Computed values

* Hf3In [Pm-3n]: HSE06 D(E) averaged from about 0.2 eV below to about 0.2 eV above E_F 0.590 states/eV per atom
* GeS4Sn3 [Pm], constrained to the Sn3GeSe4 lattice: rVV10 lowest optical phonon frequency at Γ (imaginary shown as negative) 26.04 cm^-1
* Ge2TaTi3 [P-3m1]: PBEsol incompressibility 157 GPa
* zinc-blende cadmium telluride [F-43m]: HSE06 calculated minimum vertical band gap 1.529 eV; vs measured: band gap = 1.5 eV (sphalerite, at Γ)
* Mo2C [P-3m1]: optB88-vdW ΔH_f -0.10 eV/atom; vs measured: Mo2C (hexagonal, P63/mmc): formation enthalpy = -11 kcal/mol
* O9PbSn4 [C2]: r2SCAN directional harmonic mean hole mass ⟨1/m_h*⟩⁻¹ 2.059 m0
* Cl5Cs2GeI [I4mm], (110)-plane biaxial strain: -0.75%: r2SCAN energy difference ΔE with respect to the unstrained lattice 0.224 meV atom⁻¹, average of the two in-plane principal stresses (tension taken as positive) -0.146 GPa
* Hf2SiGe [Amm2]: r2SCAN (remark: doubtful) average v_F 4.786 10⁵ m/s
* Y2Rh [Fm-3m]: PBEsol+DMFT largest long-lived d-shell local moment in the paramagnetic state 0.000 μB, max. d-shell μ_inst 1.178 μB, QP mass enhancement 1.006
* C3Si3Sn2 [Pm], constrained to the Ge2Si3C3 lattice: HSE06 D(E) averaged from about 0.2 eV below to about 0.2 eV above E_F 0.160 states/eV per atom
* GaIn2PSb2 [P-4m2]: PET-OMat-S (machine-learned potential) ΔH_f -0.13 eV/atom
* Na2YBiTe2Se2 [P2/m]: PET-MAD-S 1.6 (machine-learned potential) volume per atom 29.6 Å3/atom
* Au2BaO3SeSi [P1]: r2SCAN directional harmonic mean hole mass ⟨1/m_h*⟩⁻¹ 0.651 m0
* KLiTe [P6_3/mmc]: PBEsol0 calculated bandgap 3.49 eV
* Ga2Al4N3As3 [Pmm2]: PBEsol incompressibility 113 GPa
* BaPb2S3 [Immm]: HSE06 calculated minimum vertical band gap 2.267 eV
* BaAu2SiTe3Se [P1], +0.8% uniaxial strain along [100]: LDA calculated bandgap 0.82 eV
* Ca6OSn2 [Fm-3m]: PBEsol volume per atom 25.7 Å3/atom
* Au5V [P4/mmm]: r²SCAN+rVV10 (remark: not the ground state; doubtful) D(E) averaged from about 0.2 eV below to about 0.2 eV above E_F 0.615 states/eV per atom
* C4Ta3Zr [Pmmm]: PET-MAD-S 1.6 (machine-learned potential) volume per atom 11.6 Å3/atom
* Ca2GeI6 [R-3m]: rVV10 ΔH_f -1.57 eV/atom
* AlCoIrTi [Pmmm]: PBEsol total magnetic moment per atom 0.20 μB/atom
* BeZn3S2Se2 [Cmm2], +0.5% biaxial strain in the (001) plane: HSE06 calculated bandgap 3.26 eV
* Zr4AlAsN2 [P-6m2]: HSE06 D(E) averaged from about 0.2 eV below to about 0.2 eV above E_F 0.268 states/eV per atom
* Co2MoTaW2 [Fmm2]: HSE06 D(E) averaged from about 0.2 eV below to about 0.2 eV above E_F 0.454 states/eV per atom
* CuInSn [R-3m]: PBEsol (remark: without LO-TO splitting) highest Γ-point phonon frequency 160 cm^-1
* AgCuFrPo2 [I-4m2]: rev-vdW-DF2 (remark: doubtful: it includes the strain energy of another functional's geometry) ΔH_f -0.21 eV/atom
* InSb2Sn [Cmmm], constrained to the AuSnSb2 lattice: PET-MAD-S 1.6 (machine-learned potential) (remark: without LO-TO splitting) highest Γ-point phonon frequency 148 cm^-1
* rock-salt hafnium nitride [Fm-3m], (111) biaxial strain, ε_∥ = +2%, ε_⊥ = 0: PBEsol D(E) averaged from about 0.2 eV below to about 0.2 eV above E_F 0.310 states/eV per atom, average v_F 10.60 10⁵ m/s, direction-averaged Drude plasma frequency 8.968 eV, ħω_p,ab 8.995 eV, free-carrier plasma energy in the c direction 8.915 eV, ρ_0λ averaged over transport directions 6.772 10⁻¹⁶ Ω m²; vs measured: HfN (Fm-3m): plasma energy = 8.09 eV (film, 295 K, Drude-Lorentz fit to published optical spectra), plasma energy = 7.3 eV (film, 295 K, Drude-Lorentz fit to published optical spectra), plasma energy = 8.01 eV (film, 295 K, Drude-Lorentz fit to published optical spectra)
* CuNiPb2 [P-3m1]: HSE06 Θ_D (elastic) 198.1 K
* MgSi2 [R-3m]: LDA D(E) averaged from about 0.2 eV below to about 0.2 eV above E_F 0.265 states/eV per atom, average v_F 8.145 10⁵ m/s
* MoPt3 [Pmmn], (100)-plane biaxial strain: +0.8%: r2SCAN lowest optical phonon frequency at Γ (imaginary shown as negative) 83.11 cm^-1